Within PET-OMAD-S+D3(BJ) (machine-learned potential), Ti2SiN4 (space group I-42d) is found to have a volume per atom of 10.4 A^3/atom. Ge2SbBiTe5 (space group P3m1) was studied in GW (G0W0 from PBE), where its calculated E_g^dir equals 0.554 eV. B2 IRb was studied in DFT (PBE), where its Voigt–Reuss–Hill shear modulus equals 5.57 GPa, its isotropic Young's modulus in the Voigt–Reuss–Hill (VRH) scheme equals 14.33 GPa, its C11 equals 26.08 GPa, its C12 equals 3.73 GPa and its C44 equals 3.35 GPa. When IRb (Fm-3m) is measured, the shear modulus is 5 GPa and the Young's modulus is 13 GPa (polycrystal, 298 K). Within DFT (PBEsol), Ge3MoSi3W2 (space group #107) is found to have a volume per atom of 14.1 A^3/atom. Sr2HfTiO6 (space group P4/mmm) (-1.2% uniaxial strain along [001]) was studied in DFT (PBEsol), where its volume per atom equals 12.7 A^3/atom. An isolated sheet of Cl2Pb (at the lattice parameters of PbBr2) was studied in DFT (PBE), where its average distance from each atom to its closest neighbor equals 2.956 Å, its z_max − z_min of the atomic positions equals 2.858 Å and its ⟨d_NN⟩ (Cl site, 3-fold coordination) equals 2.956 Å. Within r2SCAN meta-GGA, AsGa6Sb5 (space group #8) (under biaxial strain of +0.5% in the (001) plane) is found to have a strain energy of 0.474 meV/atom and a mean in-plane normal stress in the tension-positive convention of 0.611 GPa. Within DFT (PBEsol), Y2Ge2O7 (space group C2/m) is found to have an incompressibility of 128 GPa. Ba2FeO6Ti (space group #123) was studied in DFT (PBE), where its D(E) averaged from about 0.2 eV below to about 0.2 eV above E_F equals 0.175 states/eV per atom, its spin polarisation of the electronic states near the Fermi level equals -42.48 % and its largest local magnetic moment (spin contribution) equals 2.775 μB. Br2Ni (space group #166) was studied in HSE06 hybrid DFT, where its largest local magnetic moment (spin contribution) equals 1.588 μB. In the lab, Br2Ni (R-3m) shows an ordered moment of 2 μB (for Ni). Within DFT (PBEsol), LiNa5S6 (space group #38) (under biaxial strain of +1.6% in the (010) plane) is found to have a lattice parameter a of 5.280 Å, a b-axis lattice constant of 12.82 Å, a unit-cell edge length c of 7.624 Å, a mass density of 2.023 g/cm^3, an average distance from each atom to its closest neighbor of 2.492 Å and a distance from sulfur to the closest atom in its first coordination shell of 2.127 Å. Within DFT (PBEsol), CoPtSi2 (space group Pmc21) (+1.5% biaxial strain in the (001) plane) is found to have a volume per atom of 13.4 A^3/atom. InNaO2 (space group #166) (external pressure of 5 GPa) was studied in PET-MAD-S 1.6+D3(BJ) (machine-learned potential), where its volume per atom equals 11.6 A^3/atom. ScCdInO4 (space group R3m) was studied in DFT (PBEsol), where its volume per atom equals 13.6 A^3/atom. Within DFT (PBEsol), Li2AgSb (space group Fm-3m) (remark: doubtful: differences from other cells or methods may come from unequal k-meshes, smearings or other settings) is found to have a lowest optical-branch frequency at the BZ center (negative for an imaginary mode) of 64.71 cm-1. ordered Ba0.5Sr0.5TiO3 (space group #160) was studied in PET-OMAD-S (machine-learned potential), where its volume per atom equals 12.3 A^3/atom.